| formula | symmetry | case | functional | remark | result | measured |
|---|---|---|---|---|---|---|
| Ta2NbRu3 | P4/mmm, #123 | (110) surface, t_film = 6.4 Å | PBEsol | doubtful | N(E) within ~0.2 eV of E_F 0.750 states/eV per atom | - |
| LiSrP | P4/nmm, #129 | point defect Se_P, 1 out of 16 | HSE06 | - | calculated widest DOS gap near the Fermi level E_F 1.501 eV; calculated electronic gap between occupied and empty levels 0.000 eV | - |
| Co4ZnGa3 | R-3m | (10-10) surface, 3.5 Å film | PBEsol+DMFT | - | calculated bandgap 0.00 eV | - |
| Sr3BeN2O | P4/mmm | - | PBEsol | - | compression modulus 82 GPa | - |
| Zr3TaSe8 | R-3m, #166 | 2D sheet, layer count 2 | LDA | - | N(E) within ~0.2 eV of E_F 0.359 states/eV per atom | - |
| WRu5 | - | (10-10)-oriented slab, thickness ≈ 8 Å, indexed as {11-20} in the underlying hexagonal cell | HSE06 | - | calculated bandgap 0.00 eV | - |
| Ti4VGa5 | P4/mmm, #123 | (110) surface, t_film = 5.8 Å | SevenNet-0 (machine-learned potential) | - | surface energy per unit area 1.50 J m⁻² | - |
| AgCu6In | P-6m2 | neutral C interstitial, 24-atom cell | MS-PBEl | - | N(E) within ~0.4 eV of E_F 0.275 states/eV per atom | - |
| Cr2Co | I4/mmm, #139 | (001) surface, t_film = 11.1 Å | MEAM (force field) | - | surface energy per unit area 2.10 J m⁻² | - |
| Pd2AgSn | P4/mmm, #123 | - | PBEsol | - | lattice parameter a 4.165 Å; unit-cell edge length c 3.771 Å | - |
| Ga6Sn | P4/nbm, #125 | (101) surface, t_film = 9.4 Å | HSE06 | - | calculated bandgap 0.00 eV | - |
| KLaFe2O6 | P4/mmm | neutral K-on-La antisite, 40-atom cell | HSE06 | doubtful | total spin moment per cell 30 μB | - |
| monoclinic Ga2S3 | Cc, #9 | point defect Na_Ga (site 1 of 2), 25% Na substitution | HSE06 | - | lattice parameter a 11.35 Å; length of lattice vector b 6.982 Å; unit-cell edge length c 6.804 Å; average nearest-neighbor distance at the 4-coordinate dopant site 2.891 Å; change in cell volume per atom 5.714 % | - |
| V5Mo4Rh | P4/mmm, #123 | (101) surface, t_film = 5.9 Å | r2SCAN | - | average distance from each atom to its closest neighbor 2.456 Å; film thickness (nucleus to nucleus) 4.949 Å; shortest nearest-neighbor distance 2.387 Å | - |
| Sr2SnO4 | P42/ncm, #138 | point defect Ir_Sn, 1 out of 4 | LDA | doubtful | calculated widest DOS gap near the Fermi level E_F 0.901 eV | undoped Sr2SnO4 (Cmce): optical gap 4.6 eV (roughly, at an unstated temperature, by optical absorption) |
| 2H-BaNiO3 | P63/mmc, #194 | point defect Si_Ni, 1 out of 6 | PBEsol | - | substitution energy E_sub -5.84 eV | - |
| La2GeI2 | P-3m1, #164 | - | HISS | - | calculated lowest direct bandgap 0.891 eV; m_h* (harmonic average over directions) 0.742 mₑ | - |
| CuAl3 | I4/mmm, #139 | - | PBEsol | - | N(E) within ~0.4 eV of E_F 0.371 states/eV per atom | - |
| InGa2AlO6 | C2/c, #15 | (001) surface, t_film = 5.2 Å | MACE-MPA-0 (machine-learned potential) | - | surface energy per unit area 0.97 J m⁻² | - |
| InSnI3 | Cmcm, #63 | point defect Cl_I (site 2 of 2), 1 out of 18 | HSE12s | - | calculated widest DOS gap near the Fermi level E_F 2.215 eV; calculated electronic gap between occupied and empty levels 2.215 eV | - |
| tetragonal SrCuO2 | - | point defect Sc_Sr, 1 out of 8 | r2SCAN | - | N(E) within ~0.4 eV of E_F 0.170 states/eV per atom | - |
| Pt3Au2 | - | (0001)-oriented slab, slab thickness ca. 12 Å, Miller indices {111} in the underlying cubic lattice, Cu substitution at the outermost Pt positions | HSE06 | - | calculated bandgap 0.00 eV | - |
| UBiTe | P4/nmm | (100) surface, 6.5 Å film | vdW-DF2 | - | N(E) within ~0.2 eV of E_F 1.190 states/eV per atom; degree of spin polarisation around E_F 78.43 %; maximum local spin moment 2.504 μB | - |
| Mg5Ag4Cu | P4/mmm, #123 | point defect Ni_Ag (8-fold site), 1 out of 16 | r2SCAN | - | N(E) within ~0.4 eV of E_F 0.279 states/eV per atom | - |
| BaZrO3 | I4/mcm, #140 | - | r²SCAN+D3(BJ) | - | calculated widest DOS gap near the Fermi level E_F 3.764 eV; calculated electronic gap between occupied and empty levels 3.764 eV | BaZrO3 (cubic perovskite, Pm-3m): band gap 5.3 eV |
| PdNiSn4 | P21/c, #14 | (010) surface, t_film = 10.4 Å | r2SCAN | - | work function Φ 4.34 eV | - |
| Ti3Ir2NiSi3 | P-62m, #189 | - | r2SCAN | - | density 8.952 g cm⁻³; average distance from each atom to its closest neighbor 2.509 Å; lattice parameter a 7.028 Å; unit-cell edge length c 2.910 Å; average nearest-neighbor distance around Si (CN = 12) 2.713 Å | - |
| CdZn2STe2 | P3m1, #156 | - | SevenNet-0 (machine-learned potential) | - | isotropic shear modulus μ (Hill approximation) 14.45 GPa; Hill-averaged Young's modulus 39.10 GPa; elastic stiffness c11 66.66 GPa; elastic stiffness c12 33.90 GPa; elastic stiffness c13 30.83 GPa; elastic stiffness c33 75.10 GPa | - |
| SrMgPdZn | R3m | - | HSE12s | - | N(E) within ~0.4 eV of E_F 0.440 states/eV per atom | - |
| LaCu2GeSi | I4mm, #107 | point defect V_Si (q = 0), supercell of 25 atoms | r²SCAN+SOC | - | N(E) within ~0.4 eV of E_F 0.322 states/eV per atom | - |
| MnRuCoGa | F-43m | Sn substituting for Ga, 1 in 8 | r2SCAN | doubtful | substitution energy E_sub 0.42 eV | - |
| MgMnRhPt | - | (110)-oriented slab, about 9 Å thick, with zinc in place of the outermost magnesium | PBEsol | - | magnetization M 1.11 μB per atom | - |